Calculated properties

[HSE12] CdCaO2 (P4/mmm): theoretical band gap = 2.19 eV; vs measured: Cd0.5Ca0.5O (alloy, Fm-3m): optical gap = 2.83 eV
[HSE06] AgZnIn (F-43m): theoretical band gap = 0.00 eV
[LDA] Tl2Ba2O5 (Ima2), biaxial ε∥ = +2.4%, (001) plane: theoretical band gap = 0.00 eV
[HSE12s+SOC] La3FeBi (R3m), +2% biaxial strain in the (0001) plane, other dimensions held: theoretical band gap = 0.00 eV
[PBEsol] RbCs2AsF6 (Fm-3m), uniaxial ε_[110] = +1.6%, ε⊥ = 0: theoretical band gap = 4.39 eV
[r2SCAN+SOC] TaNb2C3 (Immm): theoretical band gap = 0.00 eV
[r2SCAN+SOC] LiLuAg (P-62m): theoretical band gap = 0.00 eV
[BLYP] PbRbSbCl6 (P312): theoretical band gap = 3.01 eV
[HSE06] Al6Ag (C2/m), in the CuAl6 lattice: theoretical band gap = 0.00 eV
[HSE06] Cd2BeSTe2 (Cm): theoretical band gap = 1.91 eV
[HSE12s] ZnMg2O3 (Immm): theoretical band gap = 3.29 eV
[HSEsol] Cu2ZrCa (P4/mmm), in the CaZrIr2 lattice: theoretical band gap = 0.00 eV
[HSE06+D3(BJ)] ZnSb2Te (R3m): theoretical band gap = 0.28 eV
[HISS] Ti2ScLuO7 (C2): theoretical band gap = 6.33 eV
[PBEsol] Mg3HgS2Se2 (R3m), on the lattice of Cd3HgS2Se2: theoretical band gap = 0.98 eV
[r2SCAN] HgPb3STe3 (R3m): theoretical band gap = 0.28 eV
[sX-LDA] NiCs2F5 (P4/mmm), uniaxial strain ε = -2.4% along [001]: theoretical band gap = 3.40 eV
[HSE06] Au3Pt2 (R-3m), +2% equibiaxial strain in (0001), other strain components zero: theoretical band gap = 0.00 eV
[HISS] ZnPd2Sc2 (Immm): theoretical band gap = 0.00 eV
[r2SCAN+rVV10+SOC] Ge6STe5 (P-3m1): theoretical band gap = 0.00 eV
[HSE06] FeB-type HfSi, +2.25% [010]/[100] shear strain: theoretical band gap = 0.00 eV
[HSE12s] ordered HgS0.75Te0.25 (Cm): theoretical band gap = 0.00 eV
[HSE06] Al2Ga2As3Sb (Cmm2): theoretical band gap = 1.15 eV
[PBEsol] La2NiAg (R3m): theoretical band gap = 0.00 eV
[GW (G0W0@HSE06)] NaHO (Cmc2_1): theoretical band gap = 7.27 eV
[r2SCAN] InGaBAlP4 (Pm): theoretical band gap = 0.78 eV
[RS-DDH] MoZn3O6 (R3), +2% equibiaxial strain in (0001), other strain components zero: theoretical band gap = 3.67 eV
[optB88-vdW] Tl3InP2Bi2 (C2): theoretical band gap = 0.00 eV
[HSE06] GaCu2Zn4 (I4/mmm): theoretical band gap = 0.00 eV
[LDA] Ru2O2IBr3 (P1), in the Nb2O2IBr3 lattice: theoretical band gap = 0.00 eV
[HSE12s+SOC] Cu2CaSrSi2 (P4mm): theoretical band gap = 0.00 eV
[HSE06] Hf2CSn MAX phase: theoretical band gap = 0.00 eV